intermetallic W9FeAl (P4/nmm, tetragonal)
functional: r2SCAN
largest atomic moment: 2.12 μB
magnetisation: 0.00 T
size of the spin polarisation at Fermi level: 0.00 %
lead of parallel spins over the best other order: -80 meV per magnetic atom

titanium monoxide (Pm-3m, cubic)
functional: r2SCAN
largest atomic moment: 0.23 μB
magnetisation: 0.21 T
size of the spin polarisation at Fermi level: 14 %
lead of parallel spins over the best other order: 7 meV per magnetic atom

Nd3Cu2Hf(PO4)(SO4)3(TeO3)4 (P1, triclinic)
functional: r2SCAN+U
remark: 4f moments left out
largest atomic moment: 0.74 μB
magnetisation: 0.00 T
lead of parallel spins over the best other order: -1 meV per magnetic atom

LiGdMg2Mo6O16 (P3m1, trigonal)
functional: r2SCANh
remark: the magnetic order is undecided
largest atomic moment: 6.87 μB
magnetisation: 0.27 T
lead of parallel spins over the best other order: 0.0 meV per magnetic atom

Co4Ge3As (P-1, triclinic)
functional: r2SCAN
largest atomic moment: 0.96 μB
magnetisation: 0.00 T
size of the spin polarisation at Fermi level: 0.00 %
lead of parallel spins over the best other order: -32 meV per magnetic atom

Sr16Hf7WO32 (strontium hafnium tungsten oxide) (P2/m, monoclinic)
functional: PBE0
remark: the magnetic order is undecided
largest atomic moment: 0.86 μB
magnetisation: 0.03 T

LiLa2FeO6 (R-3)
functional: HSE06+D3
largest atomic moment: 2.56 μB
magnetisation: 0.00 T
lead of parallel spins over the best other order: -11 meV per magnetic atom

Na3Ni2O6 (sodium nickel oxide) (C2/m, monoclinic)
functional: r2SCAN
remark: the magnetic order is undecided
largest atomic moment: 0.16 μB
magnetisation: 0.10 T
size of the spin polarisation at Fermi level: 100 %
lead of parallel spins over the best other order: 0.8 meV per magnetic atom

Zr36WAl17C18 (P-6m2)
functional: r2SCAN
remark: the magnetic order is undecided
largest atomic moment: 0.10 μB
magnetisation: 0.01 T
size of the spin polarisation at Fermi level: 1 %

V3(PO4)2 (P4332)
functional: HSE06
largest atomic moment: 2.17 μB
magnetisation: 0.00 T
lead of parallel spins over the best other order: -212 meV per magnetic atom

MnTi3O7 (manganese titanium oxide) (P-1, triclinic)
functional: r2SCAN
largest atomic moment: 3.89 μB
magnetisation: 0.00 T
lead of parallel spins over the best other order: -11 meV per magnetic atom

Cu2TaNiTe4 (copper tantalum nickel telluride) (Fmm2, orthorhombic)
functional: r2SCAN+rVV10
largest atomic moment: 0.79 μB
magnetisation: 0.06 T
size of the spin polarisation at Fermi level: 93 %
lead of parallel spins over the best other order: 7 meV per magnetic atom

SrCaY2Sc4Ga2Si2S4 (P21/m)
functional: r2SCAN
remark: the magnetic order is undecided
largest atomic moment: 0.07 μB
magnetisation: 0.01 T
size of the spin polarisation at Fermi level: 5 %
lead of parallel spins over the best other order: 1 meV per magnetic atom

Y5Rh2Te2 (yttrium rhodium telluride) (Cmce, orthorhombic)
functional: r2SCAN+rVV10
remark: the magnetic order is undecided
largest atomic moment: 0.07 μB
magnetisation: 0.05 T
size of the spin polarisation at Fermi level: 18 %

Mn11IrSe12 (C2/m)
functional: r2SCANh
largest atomic moment: 4.43 μB
magnetisation: 0.10 T

LiReO3 (lithium rhenium oxide) (P2/c, monoclinic)
functional: r2SCAN
largest atomic moment: 0.30 μB
magnetisation: 0.00 T
lead of parallel spins over the best other order: -7 meV per magnetic atom

NiCr2O7 (R-3)
functional: r2SCAN+U+rVV10
remark: the magnetic order is undecided
largest atomic moment: 1.66 μB
magnetisation: 0.16 T
lead of parallel spins over the best other order: -0.2 meV per magnetic atom

Ba24Co7O36(CO4) (P-4m2)
functional: r2SCAN+U
largest atomic moment: 2.95 μB
magnetisation: 0.05 T
lead of parallel spins over the best other order: -1 meV per magnetic atom

Ni(BF4)F (Pnma, orthorhombic)
functional: r2SCAN+U+rVV10
largest atomic moment: 1.73 μB
magnetisation: 0.00 T
lead of parallel spins over the best other order: -11 meV per magnetic atom

MnNiSi (manganese nickel silicide) (P-62m, hexagonal)
functional: r2SCAN
remark: the magnetic order is undecided
largest atomic moment: 3.31 μB
magnetisation: 1.05 T
size of the spin polarisation at Fermi level: 15 %
lead of parallel spins over the best other order: 1 meV per magnetic atom
experiment: MnNiSi (Pnma): saturation moment per atom = 0.8733 μB (saturation magnetization)

Mn4SiSb2 (I4/mcm, tetragonal)
functional: r2SCAN
largest atomic moment: 3.56 μB
magnetisation: 0.00 T
size of the spin polarisation at Fermi level: 0.00 %
lead of parallel spins over the best other order: -41 meV per magnetic atom

NaSr5Ir4O18 (sodium strontium iridium oxide) (P1, triclinic)
functional: r2SCAN
largest atomic moment: 0.95 μB
magnetisation: 0.00 T
lead of parallel spins over the best other order: -49.7 meV per magnetic atom

MoMn7As4 (P4mm)
functional: r2SCAN
largest atomic moment: 3.95 μB
magnetisation: 0.00 T
size of the spin polarisation at Fermi level: 0.00 %
lead of parallel spins over the best other order: -87 meV per magnetic atom

Gd2TiO5 (Pnma)
functional: HSE06
remark: the magnetic order is undecided
largest atomic moment: 6.89 μB
magnetisation: 0.00 T
lead of parallel spins over the best other order: -2 meV per magnetic atom

Na3LaMo4O12 (sodium lanthanum molybdenum oxide) (Im-3, cubic)
functional: r2SCAN
largest atomic moment: 0.78 μB
magnetisation: 0.00 T
size of the spin polarisation at Fermi level: 25 %
lead of parallel spins over the best other order: 24 meV per magnetic atom

CuV13Mo14O77 (P1)
functional: r2SCAN+rVV10
remark: the magnetic order is undecided
largest atomic moment: 1.04 μB
magnetisation: 0.03 T

K2Gd2Y2O3NI5 (C2/m, monoclinic)
functional: HSEsol
remark: the magnetic order is undecided
largest atomic moment: 6.84 μB
magnetisation: 0.00 T

intermetallic CaGdTl2 (P4/mmm, tetragonal)
functional: r2SCAN
largest atomic moment: 7.33 μB
magnetisation: 0.00 T
size of the spin polarisation at Fermi level: 0.00 %
lead of parallel spins over the best other order: -42 meV per magnetic atom

FeCoB8 (iron cobalt boride) (P-4m2, tetragonal)
functional: r2SCAN
largest atomic moment: 0.26 μB
magnetisation: 0.12 T
size of the spin polarisation at Fermi level: 18 %
lead of parallel spins over the best other order: 5 meV per magnetic atom

CdNi12O6(OH)10F4 (C2/m, monoclinic)
functional: r2SCAN+U
remark: the magnetic order is undecided
largest atomic moment: 1.70 μB
magnetisation: 0.24 T
lead of parallel spins over the best other order: -51 meV per magnetic atom

MnFe3PTe2Cl2 (Pc)
functional: r2SCAN
remark: the magnetic order is undecided
largest atomic moment: 4.45 μB
magnetisation: 0.00 T
lead of parallel spins over the best other order: -33 meV per magnetic atom

dititanium oxide (Cmcm, orthorhombic)
functional: r2SCAN
largest atomic moment: 0.81 μB
magnetisation: 0.00 T
size of the spin polarisation at Fermi level: 0.00 %
lead of parallel spins over the best other order: -41 meV per magnetic atom